Computed values

Crystal; Symmetry; System; Theory; Remark; Result; lab value
anatase TiO2:Be,F (1 Be replacing Ti, 2 F replacing O, 8-formula-unit cell); -; most stable arrangement identified, P1 cell fully relaxed at 0 GPa, ideal anatase axis convention with a ≤ b; PBEsol; not checked against measurements; "lattice constant a 3.737 Å; lattice constant b 3.820 Å; lattice constant c 9.492 Å; volume per formula unit 33.87 Å³; largest deviation of a cell angle from 90° 0.7 degrees"; -
BaTiO3 (perovskite, 8 f.u. cell, 2 Ca in place of Ba); -; stress-free crystal modeled by one SQS with P4mm symmetry, pseudocubic lattice constants a ≤ b ≤ c; r²SCAN+rVV10; not checked against measurements; "lattice constant a 3.930 Å; lattice constant b 3.930 Å; lattice constant c 4.048 Å; volume per formula unit 62.53 Å³"; -
zb-GaN with 2.08% of the cation sites and 2.08% of the N sites left vacant for charge compensation; -; unstrained Ga47N47 supercell; PBEsol; -; lattice constant a 4.495 Å; -
SrTiO3 perovskite; -; strained (110) film lattice-matched in plane to SrMoO3, P1 space group, indexed on the pseudocubic cell with a ≤ b; r²SCAN+rVV10; "not checked against measurements; its symmetry isn't settled"; "lattice constant a 3.910 Å; lattice constant b 3.913 Å; lattice constant c 3.961 Å; volume per formula unit 60.58 Å³; mean bond angle at the anions that join octahedra 171.7 degrees; largest deviation of a cell angle from 90° 1.5 degrees"; -
BiBa2; I4/mmm; -; r2SCAN; without dispersion, so weakly bound layers or chains may lie too far apart; "lattice constant a 5.324 Å; lattice constant c 19.261 Å"; -
polar orthorhombic (Pca21) ZrO2 with Sc on 6.25% of the cation sites and compensating vacancies on 1.56% of the O sites; -; (111) film at +3% biaxial strain, one quasi-random Zr30Sc2O63 cell; LDA; "not checked against measurements; the polar phase is strongly distorted"; "lattice constant a 5.253 Å; lattice constant b 5.073 Å; lattice constant c 5.090 Å"; -
NaCl-type MgO with 4 Be substituted for Mg per 16 formula units; -; single SQS, (111) film under 0% biaxial strain, space group P1, pseudocubic axes a ≤ b ≤ c; PBEsol; "not checked against measurements; for one orientation of the dopants"; "lattice constant a 4.163 Å; lattice constant b 4.168 Å; lattice constant c 4.197 Å; volume per formula unit 18.19 Å³; largest deviation of a cell angle from 90° 1.4 degrees"; -
baddeleyite (ZrO2); -; -; PBEsol; -; "lattice constant a 5.128 Å; lattice constant b 5.215 Å; lattice constant c 5.293 Å; lattice angle β 99.557 °"; a = 5.145, b = 5.208 Å (monoclinic (baddeleyite), on the paper's own axes)
SrTiO3 perovskite; -; (110) film at +2% biaxial strain, space group Cc, pseudocubic axes a ≤ b; PBEsol; not checked against measurements; "lattice constant a 3.909 Å; lattice constant b 3.909 Å; lattice constant c 3.971 Å; volume per formula unit 60.65 Å³; mean bond angle at the anions that join octahedra 169.3 degrees; largest deviation of a cell angle from 90° 1.8 degrees"; -
vacancy-compensated Ti-doped GaN in the layered hexagonal phase, kept flat, with 18.8% Ti and 6.25% vacancies per cation site; -; zero pressure, one Ga36Ti9N48 SQS; PBEsol; not checked against measurements; "lattice constant a 3.343 Å; lattice constant c 4.554 Å"; -
wurtzite GaN containing 8.33 at.% boron relative to total cations; -; zero pressure, one Ga44B4N48 SQS; HSE06; not checked against measurements; "lattice constant a 3.132 Å; lattice constant c 5.094 Å"; -
Si-substituted wurtzite Al0.67Sc0.33N (cation-site fraction 12.5%) with compensating cation vacancies (cation-site fraction 4.17%); -; zero pressure, one Al24Sc16Si6N48 SQS; r²SCAN+rVV10; not checked against measurements; "lattice constant a 3.243 Å; lattice constant c 4.985 Å"; -
rutile TiO2 with 1 Ba for Ti and 2 interstitial H in 8 formula units; -; lowest arrangement found, stress-free, space group Cm, the ideal rutile cell's axes a ≤ b; r²SCAN+rVV10; "not checked against measurements; the rutile cell is partly reconstructed"; "lattice constant a 4.914 Å; lattice constant b 5.179 Å; lattice constant c 2.991 Å; volume per formula unit 37.27 Å³; largest deviation of a cell angle from 90° 11.7 degrees"; -
wurtzite GaN co-doped with Ca (8.33% of cation sites) and Zr (8.33% of cation sites); -; (0001)-oriented film at +2% biaxial strain, single Ga40Ca4Zr4N48 special quasirandom structure; r²SCAN+rVV10; not checked against measurements; "lattice constant a 3.331 Å; lattice constant c 5.149 Å"; -
wurtzite AlN with La on 16.7% of the cation sites; -; (0001) film at +3% biaxial strain, one quasi-random Al40La8N48 cell; r²SCAN+rVV10; not checked against measurements; "lattice constant a 3.343 Å; lattice constant c 5.085 Å"; -
layered hexagonal AlN alloyed with Sc (33.3% of the cation sublattice), flat layers imposed; -; in-plane lattice fixed to that of wurtzite (0001) at +3% biaxial strain, one Al32Sc16N48 special quasirandom structure; r²SCAN+rVV10; not checked against measurements; "lattice constant a 3.359 Å; lattice constant c 4.357 Å"; -
wurtzite AlN co-doped with Mg (37.5% of cation sites) and W (12.5% of cation sites); -; zero pressure, one Al24Mg18W6N48 SQS; LDA; not checked against measurements; "lattice constant a 3.259 Å; lattice constant c 4.903 Å"; -
layered hexagonal (held flat) GaN with Sc on 8.33% of the cation sites; -; clamped to the wurtzite phase's (0001) plane at -1% biaxial strain, one quasi-random Ga44Sc4N48 cell; LDA; not checked against measurements; "lattice constant a 3.148 Å; lattice constant c 5.090 Å"; -
Ca-doped polar orthorhombic HfO2 (Pca2₁) with Ca on 3.12% of cation sites and charge-compensating vacancies on 1.56% of O sites; -; (111)-oriented film at 0% biaxial strain, single Hf31CaO63 special quasirandom structure; PBEsol; not checked against measurements; "lattice constant a 5.232 Å; lattice constant b 5.024 Å; lattice constant c 5.061 Å"; -
wurtzite GaN co-doped with Li (16.7% of cation sites) and Nb (16.7% of cation sites); -; zero pressure, one Ga32Li8Nb8N48 SQS; r2SCAN; not checked against measurements; "lattice constant a 3.263 Å; lattice constant c 5.147 Å"; -
L21 InAu2Lu; -; -; RPBE; -; lattice constant a 7.008 Å; a = 6.822 Å (Heusler type, 298 K, cubic cell doubled relative to CsCl cell)
wurtzite GaN containing 16.7 at.% indium relative to total cations; -; (0001)-oriented film at 0% biaxial strain, single Ga40In8N48 special quasirandom structure; r²SCAN+rVV10; not checked against measurements; "lattice constant a 3.236 Å; lattice constant c 5.260 Å"; -
wurtzite GaN with Sc on 50% of the cation sites; -; (0001) film at 0% biaxial strain, one quasi-random Ga24Sc24N48 cell; r²SCAN+rVV10; not checked against measurements; "lattice constant a 3.383 Å; lattice constant c 5.098 Å"; -
Ni2YSi2; I4/mmm; -; RPBE; -; "lattice constant a 3.9989 Å; lattice constant c 9.6246 Å"; a = 3.955, c = 9.568 Å (powder, X-ray diffraction)